intermetallic RbNa2Au3Bi2 (R-3m) was studied in HSEsol, where its calculated E_g^dir equals 0.27 eV, its volumetric mass density equals 8.62 g/cc and its signed distance to the hull of all other phases (positive above) equals -8 meV atom⁻¹.
Within r2SCAN+U, manganese monoxide (Pbca) is found to have a calculated E_g^dir of 1.24 eV.
Within HSE06, Ag3NbS4 (silver niobium sulfide) (P-43m) is found to have a calculated E_g^dir of 2.89 eV.
Within HSE06, ordered ZrI0.5Br1.5 (P21/m) is found to have a calculated E_g^dir of 0.86 eV.
Experiment gives Nd2O3 (Ia-3) an optical gap of 4.8 eV (give or take 0.1, at an unstated temperature, by spectroscopic ellipsometry, on an epitaxial film). neodymia (P4/mbm) was studied in HSE06 (remark: 4f levels left out), where its calculated E_g^dir equals 2.19 eV.
Within r2SCAN, Si3ON3H (P21) is found to have a calculated E_g^dir of 6.22 eV.
Experimentally, CdAl2S4 (I-4) has a band gap of 4.2 eV (tetragonal, approximate). defect chalcopyrite cadmium aluminum sulfide was studied in PBE, where its calculated E_g^dir equals 2.78 eV.
KNaLi2O2 (P4/nmm) was studied in r2SCAN, where its calculated E_g^dir equals 3.04 eV.